In the lab, GaAs (F-43m) shows a volume of 22.59 Å³/atom (diffraction).
Q: What does PET-OMat-S+D3(BJ) (machine-learned potential) give for gallium arsenide (P4_2/mnm, No. 136)?
A: The volume is 24 Å³/atom.

Q: What does DFT-HSE06 give for dititanium nitride (R-3m, No. 166)?
A: The lowest optical phonon at the zone centre (negative if imaginary) is 230.4 cm⁻¹.

Q: What does PET-OMAD-S+D3(BJ) (machine-learned potential) give for Cs4Sn4BrCl11 (Pm, No. 6)?
A: The bulk modulus is 21 GPa.

Task: estimate the DFT-HSE06 result for MnC2N2S2 (P-1, No. 2).
Answer: magnetic moment 0.0 μB/atom

As measured, PdCoO2 (R-3m) has a plasma energy of 4.13 eV (in the basal plane, at 295 K, from the optical conductivity, on a single crystal) and a plasma energy of 0.285 eV (along c, at room temperature, from a fit to reflectance spectra, on a single crystal).
Task: estimate the r²SCAN+rVV10 result for delafossite PdCoO2 (P = 10 GPa).
Answer: density of states within about 0.2 eV of the Fermi level 0.107 states/eV per atom, Drude plasma energy (mean over directions) 4.004 eV, Drude plasma energy (in the basal plane) 4.901 eV, Drude plasma energy (along c) 0.234 eV, resistivity times mean free path, ρλ (mean over directions) 22.50 10⁻¹⁶ Ω m² and resistivity times mean free path, ρλ (in the basal plane) 15.02 10⁻¹⁶ Ω m²

Q: What does r²SCAN+D3(BJ)-ATM give for MgLuNO (Pmma, No. 51)?
A: The lowest optical phonon at the zone centre (negative if imaginary) is 82.29 cm⁻¹, the mean electronic relative permittivity is 4.567 and the long-wavelength refractive index (mean over directions) is 2.137.

Q: What does N12 give for In4GeS3 (I4/mmm, No. 139)?
A: The density of states within about 0.2 eV of the Fermi level is 0.261 states/eV per atom.

Task: estimate the DFT-r2SCAN result for Al2BP3 (P3m1, No. 156) (P = 1.5 GPa).
Answer: volume 17 Å³/atom

Q: What does RPA@r²SCAN give for potassium silver carbide (KAgC2) (P4/mmm, No. 123)?
A: The formation energy is 0.3 eV/atom.

Task: estimate the DFT-PBEsol result for silver sulfide (AgS2) (Pa-3, No. 205).
Answer: Poisson's ratio (Hill average) 0.370, longitudinal speed of sound in a polycrystal 4.487 km/s, transverse speed of sound in a polycrystal 2.039 km/s and elastic Debye temperature 256.8 K

Experiment gives unstrained MgSe (zinc blende, F-43m) a band gap of 4.05 eV (300 K).
Task: estimate the DFT-r2SCAN result for magnesium selenide (P4_2/mnm, No. 136) (-0.8% (100) biaxial strain).
Answer: calculated smallest direct gap 3.335 eV

Q: What does vdW-DF3-opt2 give for Mg2CuSn intermetallic (P4/mmm, No. 123) (using the Mg2AuSn cell parameters) (remark: doubtful)?
A: The mean Fermi velocity is 9.762 10⁵ m/s.